DFT results

Calculations on N7 Sc1 Si4 Sr1 [P63mc] with r2SCAN yield a n (E ⊥ c) of 2.215 and a refractive index nc (E ∥ c) of 2.217.
With r2SCAN and r2SCAN+rVV10, we obtain for Ba1 Ca1 O1 Sb2 Sr2 [I4mm] a n (E ⊥ c) of 2.768 and a refractive index nc (E ∥ c) of 2.691.
In the lab, CdBr2 (R-3m) shows a refractive index of 2.027 (at 589 nm, middle principal value). With r2SCAN, we obtain for 4H-cadmium dibromide a n (E ⊥ c) of 2.014 and a refractive index nc (E ∥ c) of 1.858.
Calculations on lanthanum silver sulfide (La5AgS8) [I-4] with r2SCAN yield a n (E ⊥ c) of 2.719 and a refractive index nc (E ∥ c) of 2.701.
Calculations on As2 O4 Sr1 [C2] with r2SCAN yield a n for E ∥ (θ = 23° from z, φ = 180° from x) of 1.721, a n for E ∥ (θ = 67° from z, φ = 0° from x) of 1.756 and a n (E ∥ b) of 1.860.
With r2SCAN, we obtain for Al1 S5 Sb1 Sr2 [Cmc21] a refractive index for light polarized along the a axis of 2.630, a n (E ∥ b) of 2.383 and a refractive index nc (E ∥ c) of 2.363.
With r2SCAN, we obtain for C11H10Cl2N4OZn [Fdd2] a refractive index for light polarized along the a axis of 1.698, a n (E ∥ b) of 1.633 and a refractive index nc (E ∥ c) of 1.633.
As measured, AgGaS2 (I-42d) has a refractive index of 2.34 (single crystal, at 10600 nm, in the basal plane, 293 K) and a refractive index of 2.4021 (at 1045 nm, along c). Calculations on chalcopyrite AgGaS2 [I-42d] with r2SCAN yield a n (E ⊥ c) of 2.521 and a refractive index nc (E ∥ c) of 2.459.
With r2SCAN, we obtain for beryllium tin nitride (BeSnN2) [Pna21] a refractive index for light polarized along the a axis of 2.428, a n (E ∥ b) of 2.450 and a refractive index nc (E ∥ c) of 2.498.
Calculations on potassium bismuth copper sulfide (KBi2CuS4) [Cmc21] with r2SCAN yield a refractive index for light polarized along the a axis of 3.325, a n (E ∥ b) of 2.947 and a refractive index nc (E ∥ c) of 3.159.
Calculations on Ag2 K1 S4 Sb1 [I-42m] with r2SCAN and r2SCAN+rVV10 yield a n (E ⊥ c) of 2.545 and a refractive index nc (E ∥ c) of 2.289.
With r2SCAN, we obtain for LaGaSe2 [Pm] a n for E ∥ (θ = 41° from z, φ = 0° from x) of 3.260, a n for E ∥ (θ = 49° from z, φ = 180° from x) of 3.300 and a n (E ∥ b) of 3.676.
With r2SCAN, we obtain for BaGa12O19 [P63mc] a n (E ⊥ c) of 1.991 and a refractive index nc (E ∥ c) of 1.969.
Calculations on strontium lanthanum tantalum oxide (Sr3LaTa3O12) [R3m] with r2SCAN yield a n (E ⊥ c) of 2.153 and a refractive index nc (E ∥ c) of 2.094.
Calculations on Pt1 S1 Si1 [Pca21] with r2SCAN yield a refractive index for light polarized along the a axis of 3.686, a n (E ∥ b) of 3.691 and a refractive index nc (E ∥ c) of 3.677.
With r2SCAN, we obtain for B6 Br1 K3 O10 [R3m] a n (E ⊥ c) of 1.594 and a refractive index nc (E ∥ c) of 1.548.
With r2SCAN and r2SCAN+rVV10, we obtain for barium sulfide (Ba2S3) [I41md] a n (E ⊥ c) of 2.232 and a refractive index nc (E ∥ c) of 2.174.
Calculations on CuZn3InS5 [P1] with r2SCAN yield a n for E ∥ (θ = 86° from z, φ = 87° from x) of 2.478, a n for E ∥ (θ = 5° from z, φ = −52° from x) of 2.487 and a n for E ∥ (θ = 87° from z, φ = 177° from x) of 2.522.
Calculations on MgInGaSe4 [I-4] with r2SCAN yield a n (E ⊥ c) of 2.390 and a refractive index nc (E ∥ c) of 2.441.
With r2SCAN, we obtain for bismuth magnesium gallium oxide (BiMg2GaO6) [R3] a n (E ⊥ c) of 2.138 and a refractive index nc (E ∥ c) of 2.155.
In the lab, BeTe (F-43m) shows a refractive index of 2.65 (at 589 nm). Calculations on wurtzite beryllium telluride with r2SCAN yield a n (E ⊥ c) of 2.602 and a refractive index nc (E ∥ c) of 2.636.
Calculations on barium titanium oxide (Ba4Ti11O26) [P1] with r2SCAN yield a n for E ∥ (θ = 81° from z, φ = 90° from x) of 2.125, a n for E ∥ (θ = 80° from z, φ = −2° from x) of 2.233 and a n for E ∥ (θ = 14° from z, φ = −136° from x) of 2.274.
With r2SCAN and r2SCAN+rVV10, we obtain for indium tin fluoride (InSnF3) [Cm] a n for E ∥ (θ = 20° from z, φ = 0° from x) of 2.007, a n (E ∥ b) of 2.101 and a n for E ∥ (θ = 70° from z, φ = 180° from x) of 2.118.
Calculations on Al2 Ca1 N4 Si1 [Pmn21] with r2SCAN yield a refractive index for light polarized along the a axis of 2.117, a n (E ∥ b) of 2.104 and a refractive index nc (E ∥ c) of 2.091.
Calculations on barium phosphide (BaP10) [Cmc21] with r2SCAN yield a refractive index for light polarized along the a axis of 3.087, a n (E ∥ b) of 2.636 and a refractive index nc (E ∥ c) of 3.110.
With r2SCAN, we obtain for chalcopyrite GaAs0.5P0.5 a n (E ⊥ c) of 3.218 and a refractive index nc (E ∥ c) of 3.213.
Calculations on germanium(II) iodide (GeI2) [P63mc] with r2SCAN yield a n (E ⊥ c) of 2.874 and a refractive index nc (E ∥ c) of 2.292.
As measured, AgI (P63mc) has a refractive index of 2.21 (iodyrite, single crystal, at 589 nm, in the basal plane) and a refractive index of 2.22 (iodyrite, single crystal, at 589 nm, along c). With r2SCAN, we obtain for wurtzite silver monoiodide a n (E ⊥ c) of 2.155 and a refractive index nc (E ∥ c) of 2.172.
Calculations on magnesium cadmium telluride (Mg2CdTe3) [Cc] with r2SCAN and r2SCAN+rVV10 yield a n (E ∥ b) of 2.371, a n for E ∥ (θ = 85° from z, φ = 0° from x) of 2.373 and a n for E ∥ (θ = 5° from z, φ = 180° from x) of 2.379.
With r2SCAN, we obtain for Zn3TeSe2 [Cc] a n for E ∥ (θ = 52° from z, φ = 0° from x) of 2.632, a n (E ∥ b) of 2.633 and a n for E ∥ (θ = 38° from z, φ = 180° from x) of 2.638.
Calculations on Ag1 H4 Mo1 N1 S4 [I-4] with r2SCAN and r2SCAN+rVV10 yield a n (E ⊥ c) of 2.274 and a refractive index nc (E ∥ c) of 2.542.
With r2SCAN, we obtain for O6 S1 Sb2 [P21212] a refractive index for light polarized along the a axis of 1.930, a n (E ∥ b) of 1.954 and a refractive index nc (E ∥ c) of 1.811.